Computed values

With DFT (PBEsol), we obtain for Ga3AlNAs3 [Pm] (-0.5% biaxial strain in the (001) plane) an average volume per atom of 19.0 A^3/atom.
Calculations on tetragonal NaLiTe [P4_2/mmc] with hybrid DFT (HSE06) yield an average volume per atom of 28.0 A^3/atom. When NaLiTe (Pnma) is measured, the volume is 25.07 Å³/atom (diffraction).
Calculations on orthorhombic RhCu3 [Pmmm] with DFT-LDA yield an average volume per atom of 11.7 A^3/atom.
With vdW-DF-cx, we obtain for tetragonal CrN (chromium mononitride) [I4/mmm] an average volume per atom of 8.6 A^3/atom. As measured, CrN (Fm-3m) has a volume of 8.92 Å³/atom (diffraction).
With GFN1-xTB (tight binding), we obtain for tetragonal BeTe (beryllium telluride) [P4_2/mnm] (under 4 GPa) an average volume per atom of 21.6 A^3/atom.
Calculations on CsRbAlGaS4 [C2] with PET-OMAD-S (machine-learned potential) yield an average volume per atom of 29.0 A^3/atom.
Calculations on FrK2TaO4 [I-42m] with HISS yield an average volume per atom of 22.1 A^3/atom.
With DFT (r2SCAN), we obtain for tetragonal MgSn8 [I4/mmm] an average volume per atom of 26.4 A^3/atom.
Calculations on trigonal RbLiPtF6 [P312] with hybrid DFT (HSE06) yield an average volume per atom of 16.9 A^3/atom.
Calculations on orthorhombic Zn2PtO4 [Cmmm] with OFR2 yield an average volume per atom of 11.4 A^3/atom.
Calculations on trigonal GeBi4Te7 [P-3m1] (-2.4% uniaxial deformation along [11-20]) with r2SCAN+rVV10 yield an average volume per atom of 33.2 A^3/atom.
With mBEEF, we obtain for tetragonal NaTaF6 (sodium hexafluorotantalate) [P4_2/mcm] an average volume per atom of 13.6 A^3/atom.
With rev-vdW-DF2, we obtain for orthorhombic InBr (indium(I) bromide) [Cmcm] an average volume per atom of 32.2 A^3/atom. As measured, it has a volume of 32.67 Å³/atom (diffraction).
With hybrid DFT (HSE06), we obtain for tetragonal TaNb2Ga [P4/mmm] an average volume per atom of 17.1 A^3/atom.
With DFT (r2SCAN), we obtain for Ca3TaN3 [Cmcm] an average volume per atom of 17.1 A^3/atom.
Calculations on cubic Al3GaN4 [Pm-3m] with PET-OMAD-S (machine-learned potential) yield an average volume per atom of 8.6 A^3/atom.
Calculations on monoclinic HfZrS4 [P2/m] with PET-MAD-S 1.6+D3(BJ) (machine-learned potential) yield an average volume per atom of 22.7 A^3/atom.
Calculations on orthorhombic Be2CdS2Se [Cmc2_1] with DFT (r2SCAN) yield an average volume per atom of 18.3 A^3/atom.
With DFT (r2SCAN), we obtain for hexagonal Zr3Ti3Ge2Si [P-62m] an average volume per atom of 17.9 A^3/atom.
Calculations on triclinic Li2CdGeSe2S2 [P1] with DFT (PBEsol) yield an average volume per atom of 22.7 A^3/atom.
With MS1, we obtain for AlB2-type TiB2 [P6/mmm] (-2.25% uniaxial strain along [11-20]) an average volume per atom of 8.4 A^3/atom. Measurements on unstrained TiB2 (P6/mmm) find a volume of 8.59 Å³/atom (diffraction).
Calculations on TaRuAs [F-43m] with DFT (PBEsol) yield an average volume per atom of 17.2 A^3/atom.
Calculations on rhombohedral Ta2GaC [R3m] with PET-MAD-S 1.6 (machine-learned potential) yield an average volume per atom of 14.1 A^3/atom.
With TM, we obtain for Fr2AgBiBr2Cl4 [I4/mmm] an average volume per atom of 32.6 A^3/atom.
With DFT (r2SCAN), we obtain for tetragonal AgAl5 [P4/mmm] an average volume per atom of 16.1 A^3/atom.
With DFT (PBEsol), we obtain for BaGa2Te4 [P4/nbm] an average volume per atom of 33.6 A^3/atom.
Calculations on tetragonal RhRu2Al3 [P4/mmm] with DFT (PBEsol) yield an average volume per atom of 13.1 A^3/atom.
Calculations on Zn3CdS4 [Amm2] with HISS+SOC yield an average volume per atom of 21.9 A^3/atom.
Calculations on hexagonal SrPdIn [P-6m2] with SevenNet-l3i5 (machine-learned potential) (remark: doubtful: it relaxed to a cell whose proportions differ from the given one's by over 8%) yield an average volume per atom of 26.8 A^3/atom.
With SG4, we obtain for rocksalt hafnium monocarbide ((111) plane strained biaxially by +1%) an average volume per atom of 12.4 A^3/atom.
With DFT (r2SCAN), we obtain for HfTaAsP [P-6m2] an average volume per atom of 17.8 A^3/atom.
Calculations on cubic SrLaCuGa [F-43m] with MS-B86bl yield an average volume per atom of 26.7 A^3/atom.